First-principles data

DFT-r2SCAN gives Ce₃VO₆ [R3̄, No. 148] a phonon mean free path at 50% cumulative lattice thermal conductivity at 300 K (BTE, r2SCAN) of 70.1 nm and a four-phonon scattering fraction for heat-carrying modes at 300 K from the Boltzmann transport equation with r2SCAN of 2.7 %.
DFT-r2SCAN gives the (101̄4) surface of Fe₇GaAl₄ [P3̄m1, No. 164] a surface energy of 1.8 J/m².
r²SCAN, with independent particles predicts that bcc Co has a thin-film extinction coefficient (k) at λ = 193 nm of 1.25 and a film RI at 193 nm of 1.40.
DFT-r2SCAN gives RuIrO₄ [Cmmm, No. 65] a K0 of 285 GPa.
DFT-r2SCAN predicts that half-Heusler HfNiSn [F4̄3m, No. 216] has an average volume per atom of 19 A^3/atom. In experiments on it, the volume is 18.77 Å³/atom (diffraction).
phonons alone in r²SCAN, at 300 K predicts that Ti₂BN [Cmcm, No. 63] has an electron MFP at 300 K (r²SCAN, incl. SOC correction if any) of 6.5 nm and a resistivity due to phonon scattering at 300 K, calculated with the r2SCAN functional and any correction for spin-orbit interaction of 28.42 micro-ohm cm.
Meep, on r²SCAN gives ZrMn6Si6 [P6/mmm] (gap: HSE06) a mask-induced best-focus difference between two pitches of 6.2 nm and a dense L/S contrast of the mask of 94.1 %.
DFT-r2SCAN gives Pr₃Rh₂Sn₇ [Cmmm, No. 65] a K0 of 81 GPa.
r²SCAN, harmonic predicts that Y₂Zr₃Si₄ [P2₁/c, No. 14] has a lowest Γ-point optical phonon frequency (r2SCAN, negative if imaginary) of 118 1/cm, a highest zone-centre mode frequency from r²SCAN, neglecting LO–TO splitting of 362 1/cm, an ω_min at cell-doubling q-points (r2SCAN, negative if imaginary) of 71 1/cm, a wavenumber of the largest imaginary mode at the r²SCAN level (written as negative, 0 if absent) of 0 1/cm, a maximum phonon wavenumber at the r2SCAN level of 362 1/cm and an avg. phonon freq. (DFT, r2SCAN) of 213 1/cm.
a photodiode's simulation (drift-diffusion from r²SCAN and HSE06, with an input set by hand) predicts that 6H-perovskite Ba₃MgSb₂O₉ (wavelength: 213, thickness: 1200, diameter: 40, bias: 3, gap: HSE06, bands: semilocal, electron mobility: 200) (remark: with an input set by hand) has a photodetector bandwidth of 13.0271 GHz, a QE at 213 nm of 100 %, a bandwidth-efficiency product (BEP) of 13.03 GHz and a photodiode saturation current density of 3452.5 A/cm².
DFT-r2SCAN gives Sc3Se2S [Immm] a width of the transparency window above the lowest plasmon of 0.00 eV, a width of the photon-energy interval showing hyperbolic behaviour of 0.17 eV, a C* (CIE L*C*h) of 50, a lightness L* of 75, a CIE a* of 2 and a CIELAB b* of 50.
DFT-HSE06 predicts that CsNa2P [Pmmn] has a calculated band-gap energy of 0.9 eV.
DFT-HSE06 gives Ag₂ZnSnTe₄ [I4̄, No. 82] (temperature: 300) a lattice thermal cond. κ_latt ∥ c (T = 300 K, HSE06, Boltzmann eq.) of 1.83 W/m·K.
DFT-r2SCAN predicts that Hf₂Cd [I4/mmm, No. 139] has a density of 12.03 g/cc, an energy relative to the most stable decomposition products of -21 meV atom⁻¹, a cohesive energy of 4.69 eV per atom and a N(EF) of 0.54 per eV per atom.
DFT-r2SCAN predicts that Ca3Ag6In5 [Immm] has a K0 of 60 GPa.
the Boltzmann equation for a metal (r²SCAN, scaled by Ziman's formula, with PBEsol's spin-orbit correction) gives Hf₄WN₄ [I4/m, No. 87] a ρph(77 K) from Ziman's formula (r2SCAN, with any SOC correction) of 5.86 micro-ohm cm.
DFT-r2SCAN gives Co2Ni4Cu [I4/mmm] a modulus of rigidity of 94 GPa and an E of 246 GPa.
DFT-r2SCAN gives DyMnGe [Pnma, No. 62] a K0 of 83 GPa.
r²SCAN+rVV10 predicts that the (010) surface of Hf₄N [Cmce, No. 64] has a surface energy of 2.2 J/m².
TASK gives tetragonal YOF [P4/nmm, No. 129] a calculated direct–fundamental bandgap difference (TASK) of 0.18 eV.
DFT-r2SCAN gives K₂Mg₂Si₂O₇ [P3̄1m, No. 162] an average volume per atom of 11 A^3/atom.
DFT-r2SCAN predicts that MgZn7Se8 [F-43m] has a modulus of rigidity of 28 GPa and an E of 72 GPa.
AMSET without the carriers' screening of phonons (r²SCAN's bands fitted to HSE06's, with spin-orbit coupling) predicts that Ba₂SiTe₄ [P2₁/m, No. 11] has a Fröhlich scattering fraction for holes in the impurity-free crystal at 600 K of 96 %, a p-type power factor anisotropy at 600 K (AMSET, best-axis peak over worst-axis value at the same doping) of 20.6, a maximum p-type power factor along the best axis at 600 K from AMSET of 6.3 μW/(cm K²), an electrical conductivity σ computed with AMSET for 10¹⁹ cm⁻³ hole doping at 600 K of 10 S/cm and a hole mobility at p = 10¹⁹ cm⁻³ and 600 K (AMSET) of 6 cm²/(V s).
DFT-r2SCAN gives ZnGa₂SnP₄ [I4̄2m, No. 121] a net magnetization of 0.0 Bohr magnetons per atom.
DFT-r2SCAN predicts that MoOs₂ [C2/m, No. 12] has a calculated band-gap energy of 0.0 eV.
DFT-r2SCAN gives Y2GaP [Cmcm] a K0 of 79 GPa.
DFT-HSE06 predicts that Mg₂Ge₃O₈ [P4₃32, No. 212] has a calculated band-gap energy of 5.4 eV.
DFT-r2SCAN gives MgZr₂N₃ [Immm, No. 71] a modulus of rigidity of 162 GPa and an E of 392 GPa.
DFT-HSE06 gives schafarzikite-type ZnSb₂O₄ a formation energy from the elements of -1.3 eV per atom.
r²SCAN+rVV10 predicts that the (111) surface of MgCrO₄ [Cmcm, No. 63] (spin-unpolarized) has a surface energy of 0.8 J/m².
DFT-r2SCAN predicts that Fe₃InSn₂ [P6/mmm, No. 191] has a density of 7.94 g/cc, an energy relative to the most stable decomposition products of 50 meV atom⁻¹, a cohesive energy of 3.77 eV per atom and a N(EF) of 0.40 per eV per atom.
DFT-r2SCAN gives the (132) surface of HfZnAl₂ [Cmcm, No. 63] a surface energy of 1.5 J/m².